r²SCAN gives Al2C (I41/amd, No. 141) a net magnetic moment μ of 0.00 μB per atom. derived from diffusion Monte Carlo on cohesion (with LDA's fixed nodes) and from the RPA on formation and cohesion (on r²SCAN's orbitals) predicts that SrAlC2 (R-3m, No. 166) has a RPA underbinding in the cohesive energy of 0.31 eV per atom. r²SCAN gives TcPd5 (C2/m, No. 12) an average volume per atom of 14.9 A^3/atom. r²SCAN predicts that RuIrO3 (P1, No. 1) has a net magnetic moment μ of 0.00 μB per atom. r²SCAN predicts that the (101) face of ReIr (Pmma, No. 51) has an E_surf of 3.62 J/m2. r²SCAN predicts that Au3Ru2O6 (C2/m, No. 12) has a density ρ of 10.12 g/cc, a cohesion energy of 4.29 eV per atom and a total DOS at the Fermi energy of 0.508 per eV per atom. r²SCAN gives Zr6AlGe (Cm, No. 8) an energy relative to the most stable decomposition products of 39 meV per atom. HSE06 gives CaFeO3 (P21/c, No. 14) a net magnetic moment μ of 0.80 μB per atom. r²SCAN+rVV10 predicts that CoGaSn2Sb3 (Pmn21, No. 31) has a density ρ of 7.41 g/cc, an energy relative to the most stable decomposition products of 96 meV per atom, a cohesion energy of 3.36 eV per atom and a total DOS at the Fermi energy of 0.41 per eV per atom. r²SCAN predicts that CuCo2S4 (Fd-3m) has a shear modulus of 47 GPa and a Young's modulus of elasticity of 126 GPa. HSE06 gives CsFeSiO4 (Pmc21, No. 26) a calculated direct gap Eg^dir of 4.64 eV and a density ρ of 3.82 g/cc. r²SCAN+rVV10 predicts that Cr2Bi3 (Pm, No. 6) has a largest atomic magnetic moment of 2.92 μB, a Js of 0.00 T and a modulus of the electron spin polarization P(EF) of 3 %. r²SCAN gives IrAlSi (Pnma, No. 62) a density ρ of 8.68 g/cc, an energy relative to the most stable decomposition products of 227 meV per atom, a cohesion energy of 5.69 eV per atom and a total DOS at the Fermi energy of 0.35 per eV per atom. r²SCAN+rVV10 gives HfC2O5 (P-1, No. 2) an energy relative to the most stable decomposition products of 94 meV per atom. r²SCAN gives Na3Li2Fe3Zr2Ti2O15 (P321, No. 150) a density ρ of 4.24 g/cc, an energy relative to the most stable decomposition products of 74 meV per atom and a cohesion energy of 5.67 eV per atom. G₀W₀@HSE06 predicts that B3NO6 (P1, No. 1) has a smallest direct quasiparticle gap from G0W0 on top of HSE06 of 5.98 eV and a difference between the lowest direct and fundamental band gaps (E_dir − Eg) from G₀W₀ on top of HSE06 of 0.00 eV. r²SCAN gives the (111) surface of Pt5Cd4In8 (Amm2) an E_surf of 0.81 J/m2. r²SCAN+U predicts that LiZn2CoMn2O8 (Cmc21, No. 36) has a net magnetic moment μ of 0.00 μB per atom. r²SCAN+rVV10 gives Ag2CuO(SeO3) (P-1, No. 2) (remark: the magnetic order is undecided) a largest atomic magnetic moment of 0.57 μB, a Js of 0.05 T, a modulus of the electron spin polarization P(EF) of 100 % and a lowest energy among non-FM spin configurations, referenced to FM of 2 meV per magnetic atom. r²SCAN gives MgReN3 (Ama2, No. 40) an E_form of -0.32 eV per atom. r²SCAN gives SrMnN2 (P-1) a density ρ of 4.36 g/cc and a cohesion energy of 4.39 eV per atom. r²SCAN+rVV10 predicts that TiAuP (C2/m, No. 12) has a net magnetic moment μ of 0.00 μB per atom. r²SCAN+rVV10 predicts that Ba4Ag2PbBi2Te4Se2 (R-3m) has a density ρ of 6.33 g/cc, an energy relative to the most stable decomposition products of 111 meV per atom, a cohesion energy of 3.78 eV per atom and a total DOS at the Fermi energy of 0.02 per eV per atom. r²SCAN gives Mn2NbAl (Fm-3m, No. 225) a B0 of 101 GPa. r²SCAN predicts that Rb2RuO4 (Pnma, No. 62) has a net magnetic moment μ of 0.00 μB per atom. r²SCAN+U gives MnFeO3 (C2/m) a net magnetic moment μ of 0.00 μB per atom. HSE06 gives Zn2SeS (Pna21, No. 33) an average volume per atom of 21.5 A^3/atom. r²SCAN predicts that CaTiN2 (Pmmn, No. 59) has an average volume per atom of 13.3 A^3/atom. As measured, it has a volume of 13.41 Å³/atom (293 K, diffraction). r²SCAN gives the (102) face of TaMn2Fe6 (I41/amd, No. 141) an E_surf of 2.55 J/m2. r²SCAN+U predicts that Fe2MoO6 (C2/c) has a density ρ of 4.25 g/cc. r²SCAN+rVV10 gives Zn4InP5 (Pca21, No. 29) an E_form of -0.21 eV per atom. r²SCAN+rVV10 gives CoO(OH) (R3m) a shear modulus of 64 GPa and a Young's modulus of elasticity of 170 GPa.